Crystal & Symmetry & Case & Functional & Remark & Result & experimental value \\
\hline
SrPdFeF6 & P-31c, trigonal & - & PBE+U & - & ΔH_f -2.69 eV atom⁻¹ & - \\
C4H12Ag2N4O8Pt & P21/c, monoclinic & pressure: 1 GPa & HSE06+D3 & - & theoretical bandgap 2.82 eV & - \\
SiC & P3m1, trigonal & - & PBEsol & - & theoretical lowest direct band-gap energy E_dir 2.752 eV & SiC (cubic, F-43m): smallest direct gap 6.0 eV (300 K) \\
CS2 & Cmce & - & r2SCAN+D3(BJ) & doubtful & directionally averaged hole effective mass (harmonic mean) 1.270 m_0 & - \\
Sc2Se3 & Fddd, orthorhombic & under uniaxial strain of -1.5% in the [001] direction & r2SCAN & - & a-axis lattice constant 7.776 angstrom; lattice parameter b 10.91 angstrom; unit cell dimension c 22.76 angstrom; density ρ 4.498 g/cm^3; average distance from each atom to its closest neighbor 2.689 angstrom; shortest Se–neighbor distance in the first coordination shell 2.689 angstrom & Sc2Se3 (Fddd): a = 7.668, b = 10.846 Å (diffraction cell quoted from ICSD 651804, on the paper's own axes); unstrained Sc2Se3 (Sc2S3 type, orthorhombic, Fddd): density 4.55 g/cm³ (298 K) \\
CeLaCd3Pb3 & P-4m2, tetragonal & - & rev-vdW-DF2 & - & electronic DOS in a window of about ±0.2 eV centered on the Fermi energy 1.299 states/eV per atom & - \\
FeB2 & P6/mmm & on the lattice of TaB2 & BLYP & - & electronic DOS in a window of about ±0.2 eV centered on the Fermi energy 0.617 states/eV per atom; mean carrier speed at the Fermi energy 3.101 10⁵ m/s; spin polarization near the Fermi level -27.22 %; largest on-site spin moment 2.893 μ_B & - \\
Bi2In2Sb2Te9 & C2/m & - & r2SCAN+D3(BJ) & - & average volume per atom 33.1 Å^3/atom & - \\
Lu2SeO5 & Aem2, orthorhombic & - & rVV10 & - & average volume per atom 14.1 Å^3/atom & - \\
MgGaB4 & Immm & - & PBEsol & - & optical reflectance for 589 nm light 66.49 %; refractive index at 589 nm 2.244; imaginary part of the refractive index at 589 nm 4.033; refractive index at 193 nm 2.332; imaginary part of the refractive index at 193 nm 2.407 & - \\
Zr6SiSb2 & P-62m, hexagonal & - & r2SCAN & - & bulk modulus B 122 GPa & - \\
Co5CuAl4 & P4/mmm, tetragonal & - & PBEsol & - & ΔH_f -0.43 eV atom⁻¹ & - \\
Al4Bi3Sb & I4mm, tetragonal & - & PBEsol & - & density ρ 6.467 g/cm^3; average distance from each atom to its closest neighbor 2.807 angstrom; a-axis lattice constant 6.081 angstrom; unit cell dimension c 11.90 angstrom; average of the 12 shortest interatomic distances from the Al site 3.393 angstrom & - \\
ZnO & R3m, rhombohedral & -3% biaxial strain in (10-10), no Poisson relaxation & mBJ & - & theoretical bandgap 2.57 eV & unstrained ZnO (wurtzite, P63mc): band gap 3.37 eV (bulk) \\
Zr5MoCu2 & I4/mmm, tetragonal & - & EAM (force field) & doubtful: it relaxed to a cell whose proportions differ from the given one's by over 8% & average volume per atom 18.5 Å^3/atom & - \\
C6H14O5 & C2 & at 4.5 GPa & mBEEF & doubtful & conduction-band effective mass 2.93 m_0 & - \\
TiFe2Ge & Fm-3m, cubic & in the HfFe2Ge lattice & r2SCAN & doubtful: the run may have ended in a false, metastable or unconverged electronic or spin state & C11 -16.11 GPa; C12 217.9 GPa; C44 -2.86 GPa; largest on-site spin moment 2.230 μ_B & - \\
TaNbRu4 & P-3m1, trigonal & - & PET-OMat-S (machine-learned potential) & without LO-TO splitting & highest optical phonon frequency at Γ 320 1/cm & - \\
ZrRu8 & I4/mmm, tetragonal & - & PET-OMat-S (machine-learned potential) & - & ΔH_f 0.02 eV atom⁻¹ & - \\
Pb4SrTe5 & R-3m, rhombohedral & +1.6% biaxial strain in (0001), no Poisson relaxation & r2SCAN & - & average distance from each atom to its closest neighbor 3.318 angstrom; shortest Sr–neighbor distance in the first coordination shell 3.371 angstrom; longest Sr–neighbour distance in the first coordination sphere 3.371 angstrom & - \\
Cs2AgBiBr6 & Fm-3m & at 3 GPa & PBEsol & - & average volume per atom 32.1 Å^3/atom & - \\
La3TiO4Cl5 & Pnma, orthorhombic & ε_biax = -1% in the (100) plane & DD-r2SCANH+SOC & - & theoretical lowest direct band-gap energy E_dir 5.949 eV & - \\
YbGa2P2 & P-3m1, trigonal & - & r2SCAN & - & theoretical bandgap 0.00 eV & - \\
Mg5CdS2Se4 & P1, triclinic & - & PET-MAD-S 1.6 (machine-learned potential) & - & min. optical phonon freq. at Γ (imag. as negative) 54.33 1/cm & - \\
NaMnO2 & P2/c, monoclinic & under uniaxial strain of -0.75% in the [001] direction & r2SCAN & - & largest on-site spin moment 3.616 μ_B & unstrained NaMnO2 (C2/m): ordered moment 2.92 μB (for Mn) \\
Ni5TlAs & P4/mmm, tetragonal & in the Ni5AlAs lattice & r2SCAN & - & theoretical bandgap 0.00 eV & - \\
Cu4Ag2PdIn3Sn2 & Pm & +3% uniaxial strain along [001] & r2SCAN & - & longest Sn–neighbour distance in the first coordination sphere 3.284 angstrom; strain averaged over the two transverse directions -1.026 % & - \\
Ag4In2SnSb & Pm, monoclinic & - & HSE06 & - & ΔH_f 0.04 eV atom⁻¹ & - \\
Ge4Sn2S3Te3 & P3m1, trigonal & - & r2SCAN & doubtful: the gap is so narrow that the bands may be crossed or inverted & theoretical lowest direct band-gap energy E_dir 0.577 eV & - \\
Pb4STe3 & R3m, rhombohedral & - & MACE-MPA-0 (machine-learned potential) & - & bulk modulus B 26 GPa & - \\
Zr5PtFe4 & P4/mmm, tetragonal & without spin polarization & PBEsol & - & electronic DOS in a window of about ±0.4 eV centered on the Fermi energy 0.771 states/eV per atom; energy relative to the ferromagnetically initialized state 1.95 meV per Fe atom & - \\
Ca3HfTiO7 & I4mm, tetragonal & pressure: 4 GPa & HSE06 & - & theoretical lowest direct band-gap energy E_dir 3.732 eV & - \\